MnSb (P63/mmc): calculated and measured properties

Formation energy. Calculations give -0.002 eV/atom with PBEsol, -0.044 eV/atom with PET-OMat-S (machine-learned potential) and -0.062 eV/atom with MACE-MPA-0 (machine-learned potential). Measurements give -27.2 kJ/mol, or -0.141 eV/atom (formation enthalpy, hexagonal, 298 K) and -50 kJ/mol, or -0.26 eV/atom (formation enthalpy, 298 K, thermochemical tables).

Net moment. Calculations give 1.51 μB/atom with vdW-DF2, 1.385 μB/atom with rev-vdW-DF2, 1.304 μB/atom with LDA, 1.428 μB/atom with PBEsol, 1.495 μB/atom with PBE, 1.672 μB/atom with r²SCAN, 1.589 μB/atom with RPBE, 1.304 μB/atom with LDA+SOC, 1.425 μB/atom with WC and 1.531 μB/atom with revTPSS. Measurements give 1.76 μB (saturation moment per atom, 0 K), 1.75 μB (saturation moment per atom, NiAs type, extrapolated to 0 K) and 1.8 μB (saturation moment per atom, NiAs type).

Lattice constant c. Calculations give 5.458 Å with PBEsol. In the lab it is 5.78 Å (NiAs type, composition may deviate from nominal), 5.79 Å (NiAs type (B8)) and 5.784 Å (NiAs type).

Density. Calculations give 7.807 g/cm³ with PBEsol. Experiment gives 6.71 g/cm³ (hexagonal), 6.9 g/cm³ (hexagonal, 298 K) and 6.86 g/cm³ (NiAs type).

Lattice constant a. Calculations give 3.99 Å with PBEsol. Experiment gives 4.12 Å (NiAs type, composition may deviate from nominal) and 4.15 Å (NiAs type, 298 K).

Volume. Calculations give 19.4 Å³/atom with revTPSS, 20.18 Å³/atom with MACE-MPA-0 (machine-learned potential), 18.79 Å³/atom with PBEsol, 20.34 Å³/atom with PBE, 20.14 Å³/atom with PET-OMat-S (machine-learned potential) and 20.27 Å³/atom with SevenNet-0 (machine-learned potential). Measurements give 21.57 Å³/atom (diffraction).